Simulation summary

- orthorhombic Ag2CdTiS2Te2 [Fmm2]: HSE06 mean atomic volume 28 Å3/atom
- tetragonal VAu [P4/nmm]: r²SCAN (remark: doubtful; without LO-TO splitting) ω_max(Γ) 286 cm^-1
- Ta2W2Ru [C2/m]: HSE06 frequency of the lowest Γ-point optical mode (negative values denote imaginary frequencies) 121.5 cm^-1
- Sr2SnO4 [Cmce], at 2.5 GPa: r²SCAN frequency of the lowest Γ-point optical mode (negative values denote imaginary frequencies) 31.83 cm^-1
- cubic HfCuNiAl [F-43m]: HSE06 (remark: doubtful: it includes the strain energy of another functional's geometry) formation energy -0.5 eV/atom
- Fe3Ge [Fm-3m], -2.4% uniaxial strain along [111]: BEEF-vdW density of states N(E) averaged over approximately EF ± 0.2 eV 0.851 states/eV per atom, average band velocity magnitude at EF 3.105 10⁵ m/s, spin polarisation of the electronic states near the Fermi level -23.62 %, highest spin moment of any atom 2.527 μ_B, E_strained − E_unstrained 7.143 meV/atom, uniaxial tensile stress (negative in compression) -8.166 GPa [measured: unstrained Fe3Ge (Pm-3m): ordered moment 2.2 μB (for Fe, by magnetisation measurements)]
- orthorhombic B3As2Sb [Imm2], biaxial ε∥ = -2.4%, (010) plane: PBEsol frequency of the lowest Γ-point optical mode (negative values denote imaginary frequencies) 139.3 cm^-1
- cubic FeZn [Pm-3m]: SCAN magnetic moment per atom 1.4 Bohr magnetons per atom
- trigonal SrRuTeO6 [P312], uniaxially strained by -2.4% along [0001]: r²SCAN mean atomic volume 14 Å3/atom
- monoclinic La4Ga2Pb3Ge3 [C2]: LDA (remark: doubtful: it includes the strain energy of another functional's geometry) formation energy -0.5 eV/atom
- GeSiC2 [P-6m2]: GFN1-xTB (tight binding) (remark: doubtful: it relaxed to a cell whose proportions differ from the given one's by over 8%) mean atomic volume 18 Å3/atom
- Mg4ZnO5 [I4/m]: MACE-MPA-0 (machine-learned potential) formation energy -2.6 eV/atom
- scheelite-type BaWO4 [I41/a], at 1.5 GPa: r²SCAN (remark: without LO-TO splitting) ω_max(Γ) 942 cm^-1 [measured: BaWO4 (scheelite, I41/a) at ambient pressure: highest zone-centre phonon 926 cm⁻¹ (single crystal, 300 K, Raman scattering)]
- rhombohedral CsNa2CeCl6 [R3]: PBEsol frequency of the lowest Γ-point optical mode (negative values denote imaginary frequencies) 40.34 cm^-1
- Nb [Fd-3m]: PBEsol theoretical band gap 0.0 eV [measured: Nb (phase not stated): band gap 0 eV (a metal, no gap)]
- CaMn2P2 [P-3m1], -0.75% uniaxial strain along [0001]: HSE06 highest spin moment of any atom 4.517 μ_B [measured: CaMn2P2 (P-3m1): ordered moment 4.2 μB (for Mn, give or take 0.5, at a low temperature, by neutron diffraction, on a single crystal)]
- cubic NbRh [Pm-3m]: LDA formation energy -0.2 eV/atom
- Pb4SiGe3 [Pmm2]: PBEsol density of states N(E) averaged over approximately EF ± 0.2 eV 0.460 states/eV per atom
- Li2ZnGeTe2Se2 [P1]: B3LYP theoretical band gap 2.5 eV
- H5NBr2 [Imm2], at 2 GPa: r²SCAN+D3(BJ) frequency of the lowest Γ-point optical mode (negative values denote imaginary frequencies) 79.50 cm^-1
- Pd2PtSn [P4/mmm]: HISS density of states N(E) averaged over approximately EF ± 0.2 eV 0.177 states/eV per atom, average band velocity magnitude at EF 3.933 10⁵ m/s, modulus of rigidity (Hill average) 70.60 GPa, Young's modulus (Voigt–Reuss–Hill average) 188.4 GPa, single-crystal elastic constant C11 260.2 GPa, single-crystal elastic constant C12 171.3 GPa
- tetragonal Ti2ZnPb [P4/mmm]: MS-B86bl formation energy -0.1 eV/atom
- cubic Li3PTe4 [P-43m]: DD-r²SCANH theoretical band gap 2.7 eV
- monoclinic nickel diphosphide [C2/c], biaxial ε∥ = +3%, (010) plane: HSE06 (remark: doubtful: the k-points may have missed a band edge, or a crossing of bands) theoretical lowest direct bandgap 1.456 eV [measured: unstrained NiP2 (C2/c): optical gap 0.73 eV (300 K, direct)]
- trigonal Cd5ZnS5Se [P3m1]: evGW0@r²SCAN theoretical lowest direct bandgap 2.345 eV
- tetragonal CoPt5 [P4/mmm]: PBEsol polycrystalline shear wave velocity 2.078 km s⁻¹, θD from elastic constants 286.5 K
- rhombohedral Pb3Ge4S3Se4 [R3m]: SevenNet-l3i5 (machine-learned potential) formation energy -0.3 eV/atom
- trigonal Ga6PAs2Sb3 [P3m1]: r²SCAN formation energy -0.3 eV/atom
- cubic NaCaP [F-43m]: LDA mean atomic volume 25 Å3/atom
- tetragonal Ta4Ru3Al [P4/mmm]: PET-OMAD-S (machine-learned potential) incompressibility 213 GPa
- CsLi2RhCl6 [R-3]: MACE-MPA-0 (machine-learned potential) incompressibility 17 GPa
- rhombohedral NaLuPoTe [R-3m]: PET-MAD-S 1.6+D3(BJ) (machine-learned potential) formation energy -1.4 eV/atom